Computed values

Formula & Space group & System & Method & Remark & net spin moment [μB per atom] & expt. \\
\hline
Co$_{5}$Ge$_{2}$Si$_{3}$ & P4/mmm & - & r2SCAN & - & 0.4 & - \\
Li2V3NbO8 & R-3m & - & revPBE & - & 0.4 & - \\
Ta-Nb-Mo-Co compound Ta$_{2}$NbMoCo$_{8}$ & P3m1 & (0001) biaxial strain, ε = +2.4% & PBE & doubtful & 0.5 & - \\
Zr-Mn-Co-Al compound ZrMnCoAl & F$\bar{4}$3m & - & PBE & - & 0.2 & - \\
Mn-Fe-Pt-Ni compound Mn$_{2}$FePtNi$_{12}$ & Pmmm & (010) biaxial strain, ε = -2% & PBEsol & doubtful & 1.0 & - \\
CaAgCoAs2 & I-4m2 & - & optB88-vdW & - & 0.0 & - \\
thortveitite-type manganese pyrophosphate & C2/m & (100) biaxial strain, ε$_{∥}$ = +1%, ε$_{⊥}$ = 0 & AM05 & - & 0.9 & - \\
Co-Pb compound CoPb & Pm$\bar{3}$m & - & PBEsol & - & 0.5 & - \\
Fe4Co8GaSi3 & R-3m & - & PBE & - & 1.4 & - \\
CoSn & Pm-3m & - & WC & - & 0.3 & - \\
SnReS$_{2}$Se$_{2}$ & P3m1 & - & revPBE & - & 0.2 & - \\
cadmium chromium telluride (CdCrTe$_{2}$) & R3m & - & revPBE & - & 1.0 & - \\
CuVOSe & Pmm2 & - & PBEsol & - & 0.4 & - \\
KVOTe & Pmm2 & - & LDA & - & 0.6 & - \\
Ti3V3GeSi2 & P-6 & - & LDA & - & 0.0 & - \\
hafnium vanadium nitride (HfVN$_{2}$) & Imm2 & using the NbVN$_{2}$ cell parameters & revPBE & - & 0.2 & - \\
ZrCrN2 & P-3m1 & on the lattice of ZrMoN2 & r2SCAN & - & 0.7 & - \\
AgCuCoSn & F-43m & at 2.5 GPa & WC & doubtful & 0.1 & - \\
chromium tantalate & Cmmm & (001) biaxial strain, ε = -3% & HSE06 & - & 0.5 & - \\
Y-Fe-Ga compound YFe$_{6}$Ga$_{6}$ & Immm & using the HfFe$_{6}$Ga$_{6}$ cell parameters & PBE & - & 0.8 & unstrained YFe6Ga6 (alloy, I4/mmm): saturation moment per atom 0.6615 μB (magnetization) \\
ruthenium lead selenide (Ru$_{3}$Pb$_{2}$Se$_{2}$) & R$\bar{3}$m & - & r2SCAN+rVV10 & - & 0.3 & - \\
rhombohedral vanadium sesquioxide & - & +4.5% shear deformation between [0001] and [1$\bar{1}$00] & LDA & - & 0.4 & - \\
Mn-Fe-Pd-Ni compound MnFePd$_{3}$Ni$_{3}$ & Amm2 & (001) biaxial strain, ε = +3% & PBEsol & - & 1.2 & - \\
H$_{4}$FePtO$_{4}$ & P2/m & using the H$_{4}$FeNiO$_{4}$ cell parameters & rVV10 & doubtful & 0.2 & - \\
Fe-Co-Ni compound FeCoNi & Imm2 & - & LDA & - & 1.6 & Fe0.333Co0.333Ni0.333 (alloy, Fm-3m): saturation moment per atom 1.702 μB (5 K, SQUID magnetometry) \\
iridium & Im$\bar{3}$m & - & PBE & doubtful & 0.6 & - \\
copper cadmium tin oxide (Cu$_{2}$CdSnO$_{4}$) & P$\bar{3}$m1 & at 10 GPa & PBEsol & - & 0.1 & - \\
CaNiB3O7 & Cmme & - & PBE+U & - & 0.1 & - \\
hafnium vanadium oxide (HfVO$_{4}$) & Pmc2$_{1}$ & +1% [001] uniaxial strain, lateral dimensions fixed & r2SCAN & - & 0.2 & - \\
PdCo & R-3m & -1.5% biaxial strain in the (0001) plane & AM05 & not the ground state & 0.0 & unstrained PdCo (phase not stated): saturation moment per atom 1.16 μB \\
beryllium chromium oxide (Be$_{2}$CrO$_{4}$) & Pbam & - & PBE+U & - & 0.0 & - \\
palladium chromium oxide (PdCrO$_{2}$) & C2/m & +3% axial strain in the [010] direction & LDA & - & 0.0 & - \\